First-principles data

Within r2SCAN meta-GGA, monoclinic SrSeO4 (space group P21/c) is found to have a magnetization M of 0.00 μ_B/atom.

Within r²SCAN+U, monoclinic FeGeO3(OH) (space group Pm) is found to have a volumetric mass density of 5.21 g/cc and an energy relative to competing phases of 56 meV per atom.

trigonal Li2Cr3V2S8 (space group P-3m1) was studied in r²SCAN+rVV10, where its formation energy per atom equals -1.22 eV/atom.

Within r2SCAN meta-GGA, V2FeB2H (space group P4/mbm) is found to have an elastic shear modulus of 195 GPa and an E-modulus of 467 GPa.

Within r2SCAN meta-GGA, orthorhombic Cs2LiAsO4 (space group Cmc21) is found to have a volume per atom of 18.8 Å³ per atom. In the lab, it shows a volume of 18.69 Å³/atom (diffraction).

Within DFT (PBE), triclinic GdY3O6 (space group P-1) is found to have a theoretical smallest direct gap of 3.60 eV.

tetragonal SrMnCl4 (space group I41/a) (element: Mn) was studied in PBEsol+U+V, where its mean Hubbard parameter U from linear-response calculations equals 4.94 eV, its average metal–ligand intersite Hubbard V from linear response equals 0.18 eV and its d character of the VBM (PBEsol+U+V) equals 8 %.

tetragonal Ca2FeO3Br (space group P4/nmm) was studied in r²SCAN+rVV10, where its volume per atom equals 15.3 Å³ per atom.

Within r²SCAN+rVV10, ScAlCO (space group P-3m1) is found to have a formation energy per atom of -1.92 eV/atom.

trigonal B2SeS (space group P3m1) was studied in r²SCAN+rVV10, where its magnetization M equals 0.00 μ_B/atom.

Within r2SCAN meta-GGA, YMgAl4 (space group P63mc) is found to have a magnetization M of 0.00 μ_B/atom.

CuP2O6 (space group C2/c) was studied in a test of r²SCAN's magnetic order (no splitting calculated), where its average altermagnetic spin splitting (HSE06) equals 0.000 eV.